Simulation summary

Q: What does DFT (PBE) give for NaBa2ReO6 in R-3?
A: The E$_{f}$ is -2.32 eV/atom.

Q: What does r2SCAN+D4 give for bismuthinite (Bi2S3) in Pnma?
A: The E$_{f}$ is -0.45 eV/atom.
As measured, it has a formation enthalpy of -143.1 kJ/mol (orthorhombic, 298 K).

Task: estimate the DFT (PBE) result for Ti4MoAl3 in Im-3m.
Answer: E$_{f}$ -0.32 eV/atom

Q: What does r2SCAN+U give for Cs2Mn2V3O11 in Cm?
A: The E$_{f}$ is -2.27 eV/atom.

Task: estimate the hybrid DFT (HSE06) result for Li7Lu8AuO16 in Pm.
Answer: E$_{f}$ -2.90 eV/atom

Task: estimate the DFT (r2SCAN) result for HfThN$_{2}$ in Pnma.
Answer: E$_{f}$ -1.79 eV/atom

Q: What does r2SCAN+rVV10 give for Bi$_{2}$Au$_{3}$K$_{3}$ in I-43m?
A: The E$_{f}$ is -0.26 eV/atom.

Task: estimate the DFT (r2SCAN) result for Cu$_{4}$Na$_{5}$O$_{9}$ in C2/m.
Answer: E$_{f}$ -1.12 eV/atom

Q: What does DFT (r2SCAN) give for FeBaO$_{4}$ in I4$_{1}$/a?
A: The E$_{f}$ is -1.86 eV/atom.

Task: estimate the DFT (r2SCAN) result for NaTa2BS2 in P-3m1.
Answer: E$_{f}$ -1.16 eV/atom

Q: What does DFT (PBE) give for Co$_{2}$TiMg in Fm-3m?
A: The E$_{f}$ is -0.21 eV/atom.

Task: estimate the rev-vdW-DF2 result for SO$_{3}$Cl$_{2}$ in P2$_{1}$.
Answer: E$_{f}$ -0.68 eV/atom

Task: estimate the hybrid DFT (HSE06) result for CsInI2 in P4/nmm.
Answer: E$_{f}$ -1.01 eV/atom

Task: estimate the DFT (r2SCAN) result for Cs3AuO2 in Ibam.
Answer: E$_{f}$ -1.03 eV/atom

Q: What does hybrid DFT (HSE06) give for BaSe$_{3}$ in P-42$_{1}$m?
A: The E$_{f}$ is -1.18 eV/atom.

Task: estimate the HSEsol result for CdSc2S4 in Fd-3m.
Answer: E$_{f}$ -1.80 eV/atom

Task: estimate the DFT (PBE) result for HfC$_{2}$N$_{4}$ in C2/c.
Answer: E$_{f}$ -0.50 eV/atom

Q: What does r2SCAN+rVV10 give for ZnBa$_{2}$O$_{2}$Te in P4/mmm?
A: The E$_{f}$ is -2.18 eV/atom.

Task: estimate the hybrid DFT (HSE06) result for ZrNCl in R-3m.
Answer: E$_{f}$ -2.00 eV/atom

Task: estimate the r2SCAN+rVV10 result for KMnHO in Cmce.
Answer: E$_{f}$ -1.13 eV/atom

Task: estimate the r2SCAN0 result for PbCaF$_{6}$ in Fm-3m.
Answer: E$_{f}$ -2.96 eV/atom

Q: What does DFT (PBE) give for Hf2Fe3Sb2 in R3m?
A: The E$_{f}$ is -0.33 eV/atom.

Q: What does DFT (r2SCAN) give for MoWSi$_{4}$ in Cccm?
A: The E$_{f}$ is -0.35 eV/atom.

Q: What does r2SCAN+rVV10 give for IrHf$_{2}$Te$_{2}$ in R-3m?
A: The E$_{f}$ is -0.71 eV/atom.

Q: What does r2SCAN+rVV10 give for LaTeI in Pmmn?
A: The E$_{f}$ is -1.76 eV/atom.

Q: What does DFT (r2SCAN) give for RhLi$_{3}$O$_{3}$ in Cm?
A: The E$_{f}$ is -1.64 eV/atom.

Q: What does DFT (PBEsol) give for eta-Ni$_{3}$Ti?
A: The E$_{f}$ is -0.51 eV/atom.
Experimentally, it has a formation enthalpy of -169 kJ/mol (by direct synthesis calorimetry).

Q: What does r2SCAN+rVV10 give for EuIn2P2 in No. 194?
A: The E$_{f}$ is -0.80 eV/atom.

Task: estimate the r2SCAN+rVV10 result for La2IBr2 in C2/m.
Answer: E$_{f}$ -1.70 eV/atom

Task: estimate the r2SCAN+rVV10 result for SiO(OH)F in P212121.
Answer: E$_{f}$ -2.52 eV/atom

Q: What does DFT (r2SCAN) give for InZr$_{6}$Sc$_{2}$ in P-6m2?
A: The E$_{f}$ is -0.08 eV/atom.

Q: What does r2SCAN+rVV10 give for defect chalcopyrite Ga$_{2}$CdSe$_{4}$?
A: The E$_{f}$ is -0.73 eV/atom.